Calculations on Rb3Dy3PaS8 (R-3m) with r²SCAN+rVV10 yield a volume per atom of 29 Å³/atom.
Calculations on CuIn$_{2}$PS$_{2}$ (#119) with r2SCAN meta-GGA yield an E(VB) − E(VB−1) of 0.00 eV.
Calculations on BaMg3Ga2 (Immm) with r2SCAN meta-GGA yield a Ba 5p PDOS per atom integrated over occupied states of 6.0, a barycentre of the filled part of the Ba 5p band referenced to the Fermi energy of -13.99 eV, a Ga 4s PDOS per atom integrated over occupied states of 1.6, a barycentre of the filled part of the Ga 4s band referenced to the Fermi energy of -5.96 eV, a Ga 4p PDOS per atom integrated over occupied states of 3.6 and a barycentre of the filled part of the Ga 4p band referenced to the Fermi energy of -1.75 eV.
Calculations on C21H15ClO2S (P-1) with r²SCAN+rVV10 yield a S 3p PDOS per atom integrated over occupied states of 2.7, a mean energy of the filled sulfur 3p states measured from the valence band edge of -5.50 eV, a Cl 3p PDOS per atom integrated over occupied states of 5.1 and a mean energy of the filled chlorine 3p states measured from the valence band edge of -3.56 eV.
Calculations on Ag$_{5}$Cl$_{12}$Np (#2) with r²SCAN+rVV10 yield a volume per atom of 25 Å³/atom.
Calculations on Na4Cd2Si3O10 (C2/c) with HSE06 hybrid DFT yield a theoretical VBM–CBM gap of 4.5 eV.
Calculations on ClH$_{3}$Ni$_{2}$O$_{3}$ (#166) with r²SCAN+U yield a hole effective mass m$_{h}$* in the (001) plane of 2.4 m_e and a hole effective mass along [001] of 5.2 m_e.
Calculations on Cl$_{2}$O$_{5}$Sb$_{4}$ (#14) with HSE06 hybrid DFT yield a theoretical VBM–CBM gap of 3.5 eV. In experiments on it, the band gap is 3.38 eV (monoclinic, powder, UV-vis diffuse reflectance).
With r2SCAN meta-GGA, we obtain for Cr$_{2}$GaMn$_{3}$ (#123) a logarithmic volume derivative of the magnetic moment of 0.90 and an incompressibility K of 76.4 GPa.
Calculations on CsH$_{2}$RbS$_{2}$ (#6) with HSE06 hybrid DFT yield a theoretical VBM–CBM gap of 4.2 eV.
With r2SCAN meta-GGA, we obtain for AcBaBiO$_{4}$ (#74) a d$_{NN}$(Bi–O) of 2.41 angstrom, a d$_{NN}$(Ac–O) of 2.51 angstrom and a d$_{NN}$(Ba–O) of 2.53 angstrom.
Calculations on AlCo$_{2}$Hf$_{2}$Ir$_{2}$Mg (#115) with r2SCAN meta-GGA (remark: metallic, and in good metals electrons carry most of the heat) yield a ratio of bulk modulus to shear modulus of 2.13, a v$_{l}$ of 4.80 km/s, a shear-wave speed c$_{s}$ of 2.58 km/s, a mean sound speed of 2.88 km/s, a Θ$_{D}$ of 347 K and a κ$_{ph}$,min of 0.91 W/mK.